{"formula": "chalcopyrite ZnGeSb2", "case": "neutral vacancy on the Sb sublattice, 32-atom cell, from the pure elements", "xc": "r²SCAN", "ΔEf [eV]": 1.85}
{"formula": "KNiIrCl6", "sg": "P312, no. 149", "case": "neutral vacancy on the Cl sublattice, 27-atom cell", "xc": "LDA", "net spin magnetization integrated over the cell [Bohr magnetons]": 5, "maximum site-projected spin moment [Bohr magnetons]": 1.358}
{"formula": "SrAuBi2", "case": "(100) film, about 7 Å thick (on the ordered crystal's own axes), with Ca for the outermost Sr", "xc": "r²SCAN", "WF [eV]": 3.75}
{"formula": "Ta5Rh4Pd", "sg": "P4/mmm, no. 123", "xc": "vdW-DF3-opt2", "remark": "doubtful: it includes the strain energy of another functional's geometry", "ΔHf [eV per atom]": -0.45}
{"formula": "LiLa2FeO6", "sg": "R-3, no. 148", "case": "Au replacing Fe, 1 in 4", "xc": "HSE", "remark": "not the ground state", "ΔE_sub [eV]": 4.82}
{"formula": "VSnO2", "sg": "R-3m, no. 166", "case": "(11-20) surface plane, 7.6 Å film", "xc": "CHGNet 0.3.0 (machine-learned potential)", "E_surf [J/m^2]": 0.60}
{"formula": "ZrSnSe4", "case": "2D sheet", "xc": "TASK", "E_vac − E_CBM [eV]": 5.33}
{"formula": "Co3Ni8", "sg": "C2/m, no. 12", "xc": "r²SCAN", "aggregate compressional wave velocity VP [km/s]": 6.207, "transverse wave speed cT in a polycrystalline solid [km/s]": 3.314, "Debye temperature (elastic) [K]": 502.1}
{"formula": "Ti2Ru", "sg": "I4/mmm", "case": "(100) surface, 6.1 Å film", "xc": "HSE", "theoretical bandgap [eV]": 0.00}
{"formula": "hexagonal zirconium monoxide", "sg": "P-62m, no. 189", "case": "Cu replacing Zr (6-fold site), 1 in 18", "xc": "HSE", "density of states N(E) averaged over approximately EF ± 0.4 eV [states/eV per atom]": 0.178}
{"formula": "VRu2Zn", "sg": "P4/mmm, no. 123", "xc": "r²SCAN", "density of states N(E) averaged over approximately EF ± 0.4 eV [states/eV per atom]": 0.654}
{"formula": "Ti5Sn3", "sg": "P63/mcm", "case": "Y substituting for Ti (15-fold site), 1 in 20", "xc": "r²SCAN", "density of states N(E) averaged over approximately EF ± 0.4 eV [states/eV per atom]": 0.817}
{"formula": "BaMgPt2Al", "sg": "I-4m2, no. 119", "case": "Fe replacing Pt, 1 in 10", "xc": "r2SCAN+rVV10", "remark": "doubtful: it includes the strain energy of another functional's geometry", "ΔE_sub [eV]": 3.13}
{"formula": "Zr2NiGe2", "sg": "C2/m", "case": "(010) surface, 7.9 Å film", "xc": "HSE", "theoretical bandgap [eV]": 0.00}
{"formula": "Fe4PdNi5", "sg": "Pmmm, no. 47", "case": "(110) surface plane, 6.1 Å film", "xc": "HSE", "WF [eV]": 4.60}
{"formula": "Zr3O", "sg": "R-3c", "xc": "GGA-PBEsol", "density of states N(E) averaged over approximately EF ± 0.4 eV [states/eV per atom]": 0.608}
{"formula": "MgCoZn11", "sg": "P-1, no. 2", "case": "In replacing Zn (next to 1 Co, 2 Mg and 9 Zn), 1 in 22", "xc": "rev-vdW-DF2", "density of states N(E) averaged over approximately EF ± 0.4 eV [states/eV per atom]": 0.361}
{"formula": "pilsenite (Bi4Te3)", "sg": "R-3m", "xc": "r²SCAN", "lattice parameter a [Å]": 4.470, "c-axis length [Å]": 43.63, "experiment": "a = 4.451, c = 41.888 Å (rhombohedral natural superlattice of Bi2Te3 quintuple layers and Bi bilayers, hexagonal setting, quoted crystal structure determination)"}
{"formula": "Ni4Cu5", "sg": "I4/mmm", "case": "(110) surface, 10.5 Å film", "xc": "r²SCAN", "total magnetic moment per atom [μB per atom]": 0.26}
{"formula": "B2 VRu", "sg": "Pm-3m, no. 221", "case": "Sb replacing Ru, 1 in 16", "xc": "SOGGA11", "remark": "doubtful: it includes the strain energy of another functional's geometry", "ΔE_sub [eV]": 1.42}
{"formula": "TiIrGe", "sg": "P-62m, no. 189", "xc": "GGA-PBEsol", "volume per atom [A^3/atom]": 15.0}
{"formula": "NdNiSb2", "sg": "P4/nmm, no. 129", "case": "(100) surface plane, 4.3 Å film", "xc": "GGA-PBEsol", "mean nearest-neighbour (NN) spacing [Å]": 2.652, "geometric slab thickness excluding atomic radii [Å]": 3.059, "shortest interatomic contact [Å]": 2.506}
{"formula": "MgPd6Ag5", "sg": "Cmmm, no. 65", "xc": "PET-MAD-S 1.6 (machine-learned potential)", "remark": "without LO-TO splitting", "ω_max(Γ) [cm⁻¹]": 238}
{"formula": "Cd3Zn2SSe4", "sg": "R3m, no. 160", "case": "(11-20) surface plane, 4.1 Å film", "xc": "GGA-PBEsol", "E_surf [J/m^2]": 0.30}
{"formula": "Cu2Te", "sg": "C2/m", "case": "neutral Te interstitial, 24-atom cell, Cu-rich", "xc": "r2SCAN+D3(BJ)", "ΔEf [eV]": 2.06}
{"formula": "CsRhSe2", "sg": "P-3m1", "case": "(11-20) surface, 5.8 Å film", "xc": "r2SCAN+D3(BJ)-ATM", "WF [eV]": 3.14}
{"formula": "RuCu2Al3", "sg": "P4/mmm, no. 123", "case": "neutral interstitial C, 24-atom cell, from the pure elements", "xc": "HSE", "remark": "doubtful: it includes the strain energy of another functional's geometry", "ΔEf [eV]": 3.23}
{"formula": "Sn4Ge3Si5", "sg": "Pm, no. 6", "xc": "r2SCANh", "theoretical width of the largest electronic gap close to EF [eV]": 0.255, "theoretical ε(lowest unoccupied) − ε(highest occupied) [eV]": 0.255}
{"formula": "BeCdHgS3", "sg": "P3m1, no. 156", "case": "neutral S on the Hg site, 24-atom cell", "xc": "AM05", "net spin magnetization integrated over the cell [Bohr magnetons]": 2, "maximum site-projected spin moment [Bohr magnetons]": 0.443}
{"formula": "NbCu2Zn3", "sg": "P4/mmm", "case": "(110) surface, 4.0 Å film", "xc": "MACE-MPA-0 (machine-learned potential)", "E_surf [J/m^2]": 1.30}
{"formula": "Co2Ag3Al3", "sg": "Cm, no. 8", "case": "(010) surface plane, 4.3 Å film", "xc": "HSE03", "density of states N(E) averaged over approximately EF ± 0.2 eV [states/eV per atom]": 0.272, "spin polarization ratio near the Fermi energy [%]": 10.83, "maximum site-projected spin moment [Bohr magnetons]": 2.173}
{"formula": "MgRuGa", "case": "(100)-oriented slab, about 10 Å thick (on the ordered crystal's own axes), with Al for the outermost Ga", "xc": "HISS", "WF [eV]": 4.25}